## α-nickel(II) molybdate, (100) biaxial strain, ε = +2.4%
SevenNet-l3i5 (machine-learned potential) results
volume per atom: 13.1 A^3/atom

## Pt3CuNiAl3 in I4mm, (100) biaxial strain, ε = -1%
r2SCAN results
volume per atom: 13.8 A^3/atom

## BaSr2RuSb2O6 in P3m1, +3% biaxial strain in the (0001) plane
PBEsol results
volume per atom: 16.3 A^3/atom

## ordered Mg0.25Zn0.75Se in Cm, Cm ordered phase, 46% dissimilar pairs
PBEsol results
volume per atom: 23.3 A^3/atom

## BiZnPTe in R-3m, (0001) biaxial strain, ε = +0.5%
HSE06+D3 results
volume per atom: 25.9 A^3/atom

## Ti2Ag2ZnF14 in C2/m
r2SCAN results
volume per atom: 13.1 A^3/atom

## YNiGe in P63/mmc
PBEsol results
volume per atom: 17.7 A^3/atom

## C2I4O2Pt2 in C2/c
r2SCAN+D3(BJ) results
volume per atom: 28.9 A^3/atom

## KHCl2 in P2_1/m
BEEF-vdW results
volume per atom: 28.5 A^3/atom

## C12H16Cl2AuN4O2 in P-1, P = 8 GPa
r2SCAN+D4 results
volume per atom: 7.8 A^3/atom

## Ni2SbPO8 in Imm2
r2SCAN results
volume per atom: 9.4 A^3/atom

## V5Se2 in I4/mmm
rVV10 results
volume per atom: 16.0 A^3/atom

## potassium monouranate in Cmmm
PBEsol results
volume per atom: 21.0 A^3/atom
experiment: K2UO4 (I4/mmm): volume = 17.62 Å³/atom (diffraction)

## copper aluminum telluride in I-42d, uniaxial strain ε = +1.6% along [100]
r2SCAN results
volume per atom: 27.5 A^3/atom

## Ti4NiAl5 in P4/mmm
r2SCAN results
volume per atom: 15.2 A^3/atom

## CoAg6 in R-3m
PBEsol results
volume per atom: 15.9 A^3/atom

## InGeP in P3m1
OFR2 results
volume per atom: 20.7 A^3/atom

## KLiTlSb in R3m
PET-OMAD-S (machine-learned potential) results
volume per atom: 31.2 A^3/atom

## LiBi in P6_3/mmc
PBEsol results
volume per atom: 22.5 A^3/atom

## Y2AuPd3 in P4mm, uniaxial strain ε = +1.5% along [100]
r2SCAN results
volume per atom: 19.6 A^3/atom

## TiVMn4 in P-3m1
HSE03 results
volume per atom: 11.7 A^3/atom

## IrN2 in P21/c, -0.5% uniaxial strain along [010]
PBEsol results
volume per atom: 9.1 A^3/atom

## B2AsN in R3m
r2SCAN+SOC results
volume per atom: 9.7 A^3/atom

## ZrRu3N4 in Cmmm
r2SCAN results
volume per atom: 10.3 A^3/atom